DFT results

Task: estimate the r2SCAN meta-GGA result for Nb1 Rb3 Se3 Te1 (space group #9).
Answer: calculated VBM–CBM gap 1.96 eV

Q: What does r2SCAN meta-GGA give for Al4 Ir1 Rh3 (space group #123) (5 GPa)?
A: The unit-cell parameter a is 2.959 angstrom, the unit-cell parameter c is 11.86 angstrom, the ρ is 9.743 g/cm^3, the mean NN distance is 2.560 angstrom, the minimum first-shell coordination distance d_min of Rh is 2.556 angstrom and the longest Rh–X distance (X = first-shell neighbor) is 2.562 angstrom.

Task: estimate the rev-vdW-DF2 result for RuCu2O5 (space group I4mm).
Answer: calculated VBM–CBM gap 0.00 eV

Task: estimate the r2SCAN meta-GGA result for Al8P7As (space group Fmm2).
Answer: calculated minimum direct band gap 1.876 eV

Task: estimate the DFT (PBEsol) result for Si2 Tc3 Te6 (space group #163) (cell parameters taken from Mn₃Si₂Te₆) (remark: doubtful: a missing or small moment may come from starting with too little spin, or none).
Answer: density of states N(E) averaged over approximately E_F ± 0.4 eV 0.815 states/eV per atom

Q: What does HSE06 hybrid DFT give for Rb2 S6 Tb3 Tl1 (space group #12) (0.5 GPa) (remark: doubtful: the k-points may have missed a band edge, or a crossing of bands)?
A: The calculated VBM–CBM gap is 2.98 eV.

Q: What does DFT (PBEsol) give for Pb1 V5 (space group #65)?
A: The lowest optical phonon frequency at Γ (imaginary shown as negative) is 110.3 cm^-1.

Q: What does HSE06 hybrid DFT give for RhSn4 (space group P3121) (at 0.5 GPa)?
A: The calculated VBM–CBM gap is 0.00 eV.

Q: What does vdW-DF-C09 give for Cd5 Hg2 Te7 (space group #160) (+1.5% (0001) biaxial strain) (remark: doubtful: the gap is so narrow that the bands may be crossed or inverted)?
A: The calculated minimum direct band gap is 0.135 eV.

Task: estimate the HSE06 hybrid DFT result for Mo1 O8 W1 Zr1 (space group #8) (6 GPa).
Answer: calculated minimum direct band gap 4.586 eV

Task: estimate the HISS+SOC result for As1 Hf6 Sn2 (space group #189).
Answer: cell volume per atom 20.8 Å³/atom

Q: What does PBE0 give for Li2 Pb1 S2 Se2 Sn1 (space group #3) (P2 configuration, 44% heteroatomic pairs)?
A: The calculated VBM–CBM gap is 3.45 eV.

Task: estimate the HSE06 hybrid DFT result for Ag1 Al1 Cd2 Se4 (space group #8) (+3% [100] uniaxial strain).
Answer: calculated minimum direct band gap 1.135 eV, total energy per atom referenced to zero strain 3.610 meV/atom and uniaxial stress (tension positive) 1.462 GPa

Q: What does PET-OMAD-S (machine-learned potential) give for Pb1 S3 Se2 Zn4 (space group #12)?
A: The cell volume per atom is 19.1 Å³/atom.

Q: What does PET-MAD-S 1.6 (machine-learned potential) give for Hg3 Mg1 Se1 Te3 (space group #156)?
A: The elastic stiffness c44 is 9.08 GPa, the ν_H is 0.367, the v_L (polycrystal) is 2.846 km/s, the transverse sound velocity v_t of the polycrystalline aggregate is 1.305 km/s and the Debye temperature from elastic constants is 135.5 K.

Q: What does HSE06 hybrid DFT give for C1 S2 Sc4 Se1 (space group #2)?
A: The density of states N(E) averaged over approximately E_F ± 0.4 eV is 0.256 states/eV per atom.

Task: estimate the GFN1-xTB (tight binding) result for Rh (ε = +2% along [110], all other strain components zero).
Answer: total energy per atom referenced to zero strain 6.198 meV/atom and uniaxial stress (tension positive) 5.296 GPa

Q: What does r2SCAN meta-GGA give for Ga1 Mg2 (space group #190) (8 GPa)?
A: The cell volume per atom is 17.5 Å³/atom.
Experimentally, Ga1 Mg2 (P-62c) at ambient pressure has a volume of 20.15 Å³/atom (diffraction).

Task: estimate the r2SCAN meta-GGA result for As1 S1 (space group #225) (4.5 GPa).
Answer: density of states N(E) averaged over approximately E_F ± 0.2 eV 0.529 states/eV per atom and Fermi velocity averaged over the Fermi surface 12.92 10⁵ m/s

Q: What does r2SCAN meta-GGA give for a sheet of Pb2SSe (-0.8% biaxial strain in its plane) (remark: doubtful)?
A: The electron affinity χ is 2.65 eV.

Task: estimate the DFT (PBEsol) result for In2Al3AsP4 (space group R3m) (+0.8% biaxial strain in the (0001) plane).
Answer: m_e* 0.36 m0

Task: estimate the rSCAN result for Ga1 S1 (space group #166) (remark: doubtful).
Answer: m_e* 0.54 m0

Task: estimate the HSE06 hybrid DFT result for As3 Bi1 Ga5 N1 (space group #160).
Answer: density of states N(E) averaged over approximately E_F ± 0.2 eV 0.099 states/eV per atom

Task: estimate the MS-B86bl result for Ba2 Ir1 O4 (space group #139) (+1% (001) biaxial strain).
Answer: density of states N(E) averaged over approximately E_F ± 0.2 eV 0.569 states/eV per atom, total energy per atom referenced to zero strain 2.452 meV/atom and mean in-plane stress (negative in compression) 2.481 GPa